Simulation summary

Task: estimate the DFT-r2SCAN result for RbAlF4 [P4/mbm].
Answer: atomic volume 13.6 Å³/atom
In the lab, RbAlF4 (P4/mbm) shows a volume of 13.84 Å³/atom (diffraction).

Q: What does PBE0@PBE give for SrAl2HfO6 [R32, no. 155] (at 12 gigapascals)?
A: The computed band gap is 6.57 eV.